tetragonal OsTa$_5$ [#123] / MACE-MPA-0 (machine-learned potential) / lowest optical-branch frequency at the BZ center (negative for an imaginary mode): 72.82 cm⁻¹
trigonal TiZrC$_2$ [#164] / PET-OMat-S (machine-learned potential) / Hill shear modulus: 163.1 GPa / Hill-averaged Young's modulus: 394.3 GPa / C$_{11}$: 446.6 GPa / C$_{12}$: 118.1 GPa / C$_{13}$: 118.9 GPa / C$_{33}$: 427.5 GPa
orthorhombic Al$_4$FeLa [#51] / DFT-PBEsol / theoretical band gap E$_g$: 0.0 eV
LaCoInGaBi [P-1], P-1 order / DFT (r2SCAN) / calculated density: 8.066 g cm⁻³ / average nearest-neighbor distance: 2.597 Å / a: 6.835 Å / b: 6.837 Å / unit-cell edge length c: 8.861 Å
AgPtCuAl5 [P4mm] / DFT-PBEsol / mean density of states in a window of roughly ±0.2 eV centred on E$_F$: 0.294 states/eV per atom
tetragonal Pd$_6$RhCr [#123], (110) in-plane biaxial strain of -3% / DFT (r2SCAN) (remark: doubtful) / mean atomic volume: 14 Å³ per atom
monoclinic Nb$_3$LiO$_8$ [#14] / hybrid DFT (HSE06) / theoretical direct gap E$_g$,dir: 4.672 eV; vs lab value: band gap = 3.71 eV (powder, diffuse reflectance)
beta-BeO / DFT-PBEsol / a: 4.614 Å / unit-cell edge length c: 2.690 Å / calculated density: 2.901 g cm⁻³ / average nearest-neighbor distance: 1.618 Å / shortest Be–X distance (X in the first shell): 1.618 Å / longest Be bond length in the first coordination shell: 1.673 Å; vs lab value: a = 4.75, c = 2.74 Å (β), density = 2.69 g/cm³ (beta, tetragonal)